First-principles data

## CoP3 skutterudite
MS2 results
shear modulus (isotropic average): 132 GPa
effective isotropic Young modulus Y: 306 GPa
Poisson's ratio of a randomly oriented polycrystal: 0.161
elastic tensor component C11: 338 GPa
elastic tensor component C12: 57.1 GPa
elastic tensor component C13: 57.1 GPa

## InGdBa2Te5 [No. 36]
revPBE results
lattice constant a: 4.637 angstrom
b-axis lattice constant: 20.969 angstrom
c-axis lattice parameter: 14.469 angstrom
expt.: a = 4.501, b = 20.064, c = 14.078 Å (153 K, diffraction, on the paper's own axes)

## ZrRb2F6 [No. 164]
HSE06+D3 results
remark: the highest of several in any direction
zone-centre longitudinal optic mode frequency: 590 cm⁻¹

## marcasite-type RuAs2 [Pnnm]
rev-vdW-DF2 results
lattice constant a: 5.464 angstrom
b-axis lattice constant: 6.217 angstrom
c-axis lattice parameter: 2.999 angstrom
expt.: a = 5.41, b = 6.17 Å (on the paper's own axes)

## DyVO4 [I41/amd]
r²SCAN+rVV10 results
shear modulus (isotropic average): 54.9 GPa
effective isotropic Young modulus Y: 147 GPa
Poisson's ratio of a randomly oriented polycrystal: 0.338
elastic tensor component C11: 277 GPa
elastic tensor component C12: 54.0 GPa
elastic tensor component C13: 93.1 GPa
expt.: C11 242 GPa (tetragonal I4_1/amd, 298 K, Brillouin scattering), C12 50 GPa (tetragonal I4_1/amd, 298 K, Brillouin scattering)

## La2ZrS5 [Pnma]
GGA-PBE results
lattice constant a: 11.587 angstrom
b-axis lattice constant: 8.224 angstrom
c-axis lattice parameter: 7.444 angstrom
expt.: a = 11.478, b = 8.201, c = 7.38 Å (100 K, diffraction, on the paper's own axes)

## ZnLiN [No. 216]
LAK results
formation energy: -0.35 eV/atom
expt.: formation enthalpy -137 kJ/mol (powder, high-temperature oxide melt drop solution calorimetry)

## NdPO4 [No. 14]
PBE0 results
average volume per atom: 12.3 Å³/atom
expt.: volume 12.14 Å³/atom (diffraction)

## corundum-type Ti2O3 [R-3c]
optB88-vdW results
average volume per atom: 10.4 Å³/atom
expt.: volume 10.44 Å³/atom (diffraction)

## TiCu2Rb2S4 [No. 132]
r²SCAN+D3 results
average volume per atom: 22.4 Å³/atom
expt.: volume 22.95 Å³/atom (153 K, diffraction)

## HoPO4 [No. 141]
r²SCANh results
elastic tensor component C33: 400 GPa
elastic tensor component C44: 83.0 GPa
elastic tensor component C66: 19.9 GPa

## tetragonal KHF2
BLYP results
formation energy: -2.30 eV/atom
expt.: formation enthalpy -920 kJ/mol (298 K)

## D022 Al3Ti
vdW-DF-cx results
lattice constant a: 3.828 angstrom
c-axis lattice parameter: 8.580 angstrom
expt.: a = 3.84, c = 8.58 Å (D0_22)

## jeppeite (Ti6K2O13)
optB86b-vdW results
average volume per atom: 12.7 Å³/atom
expt.: volume 12.73 Å³/atom (diffraction)

## YVO4 [I41/amd], on the r2SCAN structure
r²SCAN with spin-orbit coupling results
computed minimum direct band gap: 3.34 eV
expt.: band gap 3.7 eV (host lattice of activated phosphor)

## A15 AuZr3
rev-vdW-DF2 results
average volume per atom: 20.6 Å³/atom
expt.: volume 20.64 Å³/atom (diffraction)

## Bi2Ga4O9 [Pbam]
HSEsol results
shear modulus (isotropic average): 59.7 GPa
effective isotropic Young modulus Y: 151 GPa
Poisson's ratio of a randomly oriented polycrystal: 0.265
elastic tensor component C11: 148 GPa
elastic tensor component C12: 78.7 GPa
elastic tensor component C13: 62.5 GPa

## BiSbTeSe2 [R3m]
RPBE results
remark: it relaxed far from the starting structure
computed minimum direct band gap: 1.12 eV
expt.: BiSbTeSe2 (tetradymite solid solution, R-3m): band gap 0.3 eV (77 K, scanning tunneling spectroscopy)

## Nowotny chimney-ladder Mn15Si26
optB86b-vdW results
computed E_gap: 0.00 eV
expt.: band gap 0.7 eV (single crystal, thermal gap, extrapolated to 0 K, corrected for MnSi precipitates, resistivity vs temperature)

## monoclinic Bi2O3
PET-OMat (a learned potential that was trained on PBE), at its own relaxed structure and not DFT's results
average volume per atom: 17.1 Å³/atom
expt.: volume 16.47 Å³/atom (diffraction)

## rhombohedral Sb [No. 166]
HSEsol results
T_Debye: 234 K
expt.: Debye temperature 211 K (rhombohedral, 0 K)

## Mo3Fe2O8 [No. 186]
BEEF-vdW results
formation energy: -1.64 eV/atom

## ZnBaP2O7 [No. 2]
PBE+D3 results
ε(0): 9.6

## spinel CdCr2Se4 [Fd-3m]
HSE results
average volume per atom: 22.6 Å³/atom
expt.: volume 22.12 Å³/atom (diffraction)

## Al2NiY [No. 63]
optB86b-vdW results
lattice constant a: 4.034 angstrom
b-axis lattice constant: 10.222 angstrom
c-axis lattice parameter: 6.847 angstrom

## Be [No. 194]
LAK results
incompressibility: 127 GPa
expt.: bulk modulus 115 GPa (hcp, powder, 300 K, X-ray diffraction under compression)

## rock-salt PbSe [Fm-3m]
revPBE results
incompressibility: 43 GPa
expt.: bulk modulus 47.9 GPa (rock salt, 298 K, high-pressure neutron powder diffraction)

## YInO3 [P63cm]
HSE results
average volume per atom: 13.9 Å³/atom
expt.: volume 13.86 Å³/atom (diffraction)

## Co3S4 [Fd-3m]
RPBE results
lattice constant a: 9.455 angstrom
expt.: a = 9.457 Å (linnaeite, spinel)

## rhombohedral FeBiO3 [No. 161]
vdW-DF-cx results
incompressibility: 118 GPa
expt.: bulk modulus 100 GPa (powder, synchrotron XRD in a diamond anvil cell at room temperature)

## Tl3VS4 [I-43m]
r²SCAN0 results
average volume per atom: 27.4 Å³/atom
expt.: volume 26.41 Å³/atom (diffraction)

## tetragonal InTlSe2 [No. 140]
MS2 results
average volume per atom: 27.9 Å³/atom
expt.: volume 27.90 Å³/atom (diffraction)